DFT results

Q: What does MS2 give for Br2 I1 K3 (P-6m2)?
A: The calculated band gap Eg is 4.23 eV.

Task: estimate the r²SCAN result for TaVO5 (tantalum vanadium oxide) (Pmc21) (at the lattice parameters of TaNbO5).
Answer: calculated band gap Eg 1.58 eV

Q: What does B3LYP give for Cd3MnTe4 (cadmium manganese telluride) (Pmm2) ((001)-plane biaxial strain: +4.5%, cell clamped out of plane)?
A: The calculated band gap Eg is 1.75 eV.

Q: What does GGA-PBE give for rock-salt NaBr (under biaxial strain of -1.5% in the (111) plane)?
A: The calculated band gap Eg is 4.09 eV.
In the lab, unstrained NaBr (Fm-3m) shows a band gap of 7.1 eV.